DFT results

According to DFT-PBE, PbCaHfSnO6 (F-43m) has an enthalpy of formation of -2.4 eV/atom.
According to DFT-r2SCAN, HfSn3S4O4 (Cmmm) has a DOS within ~0.4 eV of EF of 0.087 states/eV per atom.
At the PET-OMat-S (machine-learned potential) level, PtZn2 (Fm-3m) shows a lowest optical phonon frequency at Γ (imaginary shown as negative) of 155.7 cm-1.
According to DFT-PBEsol, InGaAlAs3 (P6_3mc) has a lowest optical phonon frequency at Γ (imaginary shown as negative) of 30.04 cm-1.
According to PET-OMAD-S (machine-learned potential), Cs2Ni3P2I2 (Fmm2) (+0.5% (100) biaxial strain) has a V/N of 29 Å³/atom.
At the DFT-PBEsol level, Ag3Cd (Pnnm) shows a maximum distance from Ag to its first-shell neighbors of 2.942 Å.
At the DFT-r2SCAN level, TaNbCo4 (R-3m) (remark: doubtful: it includes the strain energy of another functional's geometry) shows an enthalpy of formation of -0.1 eV/atom.
According to DFT-PBEsol, Hf3Zn (Pmm2) has a DOS within ~0.2 eV of EF of 0.879 states/eV per atom, a mean magnitude of the group velocity on the Fermi surface of 2.176 10⁵ m/s, a shear modulus (VRH average) of 39.92 GPa, a Young's modulus (Voigt–Reuss–Hill average) of 106.5 GPa, an isotropic Poisson ratio (VRH) of 0.334 and a longitudinal wave speed cL in a polycrystal of 3.550 km s⁻¹.
According to DFT-r2SCAN, Sr3Hf2SnO9 (P4/mmm) (+1.8% [110]/[001] shear strain) has a directional harmonic mean hole mass ⟨1/mh*⟩⁻¹ of 1.366 m0.
At the GFN1-xTB (tight binding) level, In4AlN5 (C2/m) (+2% biaxial strain parallel to (001), zero out-of-plane strain) shows a total energy per atom referenced to zero strain of 9.498 meV atom⁻¹ and an average in-plane normal stress (+ tensile, − compressive) of 5.241 GPa.
According to DFT-r2SCAN, LuBi2O4Cl (P4/mmm) has an elastic Debye temperature θD of 293.4 K.
According to DFT-PBEsol, SiGe3O8 (Immm) has a V/N of 9 Å³/atom.
According to DFT-PBE, a sheet of BaPbSn2F8 (+3% biaxial strain in its plane) has a calculated minimum direct band gap of 4.340 eV.
At the revPBE level, SnTiMoTe6 (Cm) (remark: doubtful: it includes the strain energy of another functional's geometry) shows an enthalpy of formation of -0.3 eV/atom.
At the optB88-vdW level, MgZnO2 (R-3m) shows a V/N of 10 Å³/atom.
At the DFT-PBE level, CsKCl2 (Cmcm) (remark: doubtful) shows a directional harmonic mean hole mass ⟨1/mh*⟩⁻¹ of 2.801 m0.
Experimentally, NaTaO3 (perovskite, Pnma) has a band gap of 4.0 eV (powder, solid-state synthesis at 850 °C). At the PBE0@PBE level, NaTaO3 (R-3) shows a calculated bandgap energy of 7.2 eV.
According to DFT-PBEsol, In2AgCu (P-6m2) has an enthalpy of formation of 0.1 eV/atom.
According to DFT-PBEsol, LaBiAl2O6 (R32) (+1% biaxial strain in the (0001) plane) has a total energy per atom referenced to zero strain of 2.847 meV atom⁻¹ and an average in-plane normal stress (+ tensile, − compressive) of 4.205 GPa.
At the DFT-PBE level, MgCdSn2O6 (R3) (+1.5% (11-20) biaxial strain) shows a unit-cell edge length c of 14.87 Å, a ρ of 6.091 g/cm3, a mean nearest-neighbor separation of 2.098 Å, a shortest Mg nearest-neighbour distance of 2.098 Å, a maximum distance from Mg to its first-shell neighbors of 2.287 Å and an out-of-plane strain ε⊥ for the (11-20) orientation of -1.123 %.
According to PET-MAD-S 1.6 (machine-learned potential), a sheet of WMo3S8 (+3% uniaxial strain along a shortest lattice vector) has a total energy per atom referenced to zero strain of 10.09 meV atom⁻¹ and a uniaxial stress as force per unit width (positive for tension) of 3.569 N/m.
Experimentally, FeNi (alloy, Fm-3m) has a saturation moment per atom of 1.64 μB (magnetic induction). At the revPBE level, FeNi (P3m1) shows a net spin moment of 1.6 μB per atom.
At the DFT (LDA) level, MnFeNi2P2 (Pmn21) (remark: doubtful: it includes the strain energy of another functional's geometry) shows an enthalpy of formation of -0.6 eV/atom.
At the CHGNet 0.3.0 (machine-learned potential) level, LaSb2CoO6 (R3) (at 7.5 GPa) shows a V/N of 13 Å³/atom.